At the GGA-PBE level, the (010) surface of TaNb2CN2 in Imm2 (6.6 Å film) shows a vacuum work function of 3.16 eV.

At the revPBE level, the (112̄0) surface of trigonal MgZnO₂ in P3m1 (4.9-Å-thick slab) shows an electron affinity χ of 3.25 eV.

According to GGA-PBEsol, Ge substituting for Al (site 2 of 3) in ZrAl3 in C2/m (1 in 24) has an average DOS within approximately ±0.4 eV of the Fermi level of 0.280 states/eV per atom.

At the GGA-PBEsol level, V_W⁰ in hexagonal TaWC₂ in P6̄m2 (32-atom host supercell) shows a mean radial displacement of the defect's first coordination shell (positive outward) of 0.058 Å and a displacement d_max of the most displaced host atom of 0.147 Å.

At the GGA-PBEsol level, a neutral O interstitial in RuO2 in P42/mnm (24-atom cell) shows a displacement d_max of the most displaced host atom of 0.677 Å.

At the LDA level, V_Ge⁰ (site 5 of 7) in trigonal Ge₇C in P3̄m1 (Ge-rich environment, 48 atoms per supercell) (remark: doubtful: it includes the strain energy of another functional's geometry) shows a formation energy of 1.47 eV.

At the GGA-PBEsol level, V_Fe⁰ in B2 CoFe in Pm3̄m (32-atom host supercell) shows a mean radial displacement of the defect's first coordination shell (positive outward) of -0.021 Å and a displacement d_max of the most displaced host atom of 0.023 Å.

According to PBE+D3(BJ), a 2D slab of CdCl2-type cadmium bromide in R3̄m (layer count 2) has a cleavage energy Ecl of 0.21 J m-2.

According to LDA, a film, in (110) orientation, of CuZnO₂ (thickness ≈ 8 Å, indexed as {110} in the underlying tetragonal cell, Pb substituted for the outermost Cu) has a maximum site-projected spin moment of 0.479 μB.

At the PBE+D3(BJ) level, Bi_Te (6-fold site) in rhombohedral InSbSTe₂ in R3m (1/14 substitution) shows an a-axis lattice constant of 4.218 Å, a unit-cell edge length c of 27.38 Å, a mean dopant-site bond length (CN = 6) of 3.121 Å and a per-atom volume change ΔV/V0 of 0.203 %.

At the GGA-PBEsol level, the (0001) surface of trigonal Pt₂Ga₃ in P3̄m1 (20.9-Å-thick slab) shows a surface energy σ of 1.25 J m-2.

In the lab, PbS (Fm-3m) shows an electron affinity of 4.6 eV (300 K). According to GGA-PBE, the (001) surface of rock-salt lead sulfide in Fm3̄m (5.9-Å-thick slab) has an electron affinity χ of 2.61 eV.

At the r²SCAN level, cubic Cd₃ZnTe₄ in P4̄3m shows a volume of 33.2 Å³ per atom.

At the TPSS level, a film, in (010) orientation, of BaSnS₂ (approx. thickness 12 Å, Pb instead of the outermost Ba) shows an IP of 4.89 eV.

Measurements on bulk Cs2O (R-3m) find a smallest direct gap of 2.2 eV (powder, 4.2 K, optical absorption). According to HSE06@PBE, the (112̄0) surface of rhombohedral cesium oxide (Cs₂O) in R3̄m (8.5-Å-thick slab) has a theoretical direct band gap of 1.929 eV.

At the GGA-PBE level, orthorhombic CoNiCu in Imm2 (remark: doubtful: it includes the strain energy of another functional's geometry) shows a formation energy per atom of 0.10 eV/atom.